Computed values

YCuTe2 [P21/m] | r2SCAN+D4 | electron mass in the lightest direction: 0.35 mₑ | electron mass in the heaviest direction: 1.06 mₑ | density-of-states mass of the electrons: 1.08 mₑ | electrons' distance to the next band at their edge: 0.00 eV | electrons' least distance to the next band, among the states near their edge: 0.00 eV | hole mass in the lightest direction: 0.21 mₑ
Be2 Ge1 O4 [R-3, #148] | r2SCAN+rVV10 | volume: 9.4 Å³ per atom
Ca4 Cu3 H12 [Im-3m, #229] | PBEsol | density: 3.41 g/cm³ | states at Fermi level: 0.14 per eV per atom
Sr3CaF8 [Pm-3m] | HSE06 | calculated band gap: 8.97 eV
Sr3TiNb4O15 tungsten bronze [P4bm, #100] | r2SCAN | calculated band gap: 2.74 eV
TiCuGeAs [P4/nmm] | r2SCAN | net magnetic moment: 0.00 μB per atom
strontium niobium oxynitride [I4cm, #108] | r2SCAN+rVV10 | density: 5.68 g/cm³ | energy above competing phases: 16 meV/atom | cohesive energy: 6.44 eV/atom
delafossite copper tantalum nitride | r2SCAN+rVV10 | mean electron effective mass: 0.40 electron masses
Cu1 Li1 O4 Sb1 [P2/m, #10] | r2SCAN | volume: 11.5 Å³ per atom
Hg1 O2 Sr1 [R-3m, #166] | r2SCAN | volume: 20.2 Å³ per atom [lab value: Hg1 O2 Sr1 (P3221): volume 20.14 Å³/atom (diffraction)]
Cu1 In2 [P4/mmm, #123] | r2SCAN | density: 7.97 g/cm³ | energy above competing phases: 62 meV/atom | cohesive energy: 2.91 eV/atom | states at Fermi level: 0.28 per eV per atom
H1 Nb1 Te2 [R3m, #160] | r2SCAN+rVV10 | hole mass in the heaviest direction: 1.67 mₑ | holes' distance to the next band at their edge: 1.44 eV | electrons' least distance to the next band, among the states near their edge: 0.92 eV | holes' least distance to the next band, among the states near their edge: 0.17 eV | distance from the electrons' edge to the other spin's: 0.00 eV | distance from the holes' edge to the other spin's: 0.00 eV
B1 Cs3 Sb2 [P21/c, #14] | HSE06 | calculated band gap: 2.03 eV
B4 Mo1 Ti1 [P6/mmm, #191] | r2SCAN | root-mean-square Fermi velocity: 6.11 10⁵ m/s
H2 I2 Lu2 O1 [R3m, #160] | HSE06 | calculated least direct gap: 3.00 eV
F1 Ga1 O1 [Pmn21, #31] | r2SCAN | density: 5.51 g/cm³ | energy above competing phases: 36 meV/atom | cohesive energy: 4.56 eV/atom
Br7 Cs3 Sn2 [I4/mmm, #139] | r2SCAN, of the electrons alone | birefringence: 0.436 | refractive index: 2.251
H3 K2 Pd1 [Immm, #71] | r2SCAN | volume: 16.9 Å³ per atom
Ba1 Os2 Sb2 [I4/mmm, #139], element: Sb | r2SCAN+rVV10, harmonic | root-mean-square displacement of Sb along one axis at 298 K by r2SCAN with dispersion forces: 0.093 Å
Ca1 Hg1 O6 Sn2 [Pmn21, #31], temperature: 300 | r2SCAN | lattice thermal conductivity in its best direction at 300 K by the Boltzmann equation in r2SCAN: 2.80 W/(m K) | lattice thermal conductivity in its worst direction at 300 K by the Boltzmann equation in r2SCAN: 2.57 W/(m K) | ratio of the best direction's lattice thermal conductivity to the worst's at 300 K by the Boltzmann equation in r2SCAN: 1.09 | mean lattice thermal conductivity with one isotope of each element at 300 K by the Boltzmann equation in r2SCAN: 2.73 W/(m K) | mean width of the phonons, as a share of their frequency, in r2SCAN at 300 K: 2.8 % | share of the lattice thermal conductivity that is tunnelling between modes at 300 K by the Boltzmann equation in r2SCAN: 20 %
B1 indium phosphide | linear response in PBEsol | electron-phonon coupling λ: 0.84
CaIn2P2 [R-3m] | HSE06 | calculated band gap: 1.08 eV
O2 Pr1 Sm1 Te1 [P4/nmm, #129] | r2SCAN | volume: 21.2 Å³ per atom
ZrCu2 [I4/mmm] | PBE | density: 7.74 g/cm³ | energy above competing phases: 50 meV/atom | cohesive energy: 4.55 eV/atom | states at Fermi level: 0.43 per eV per atom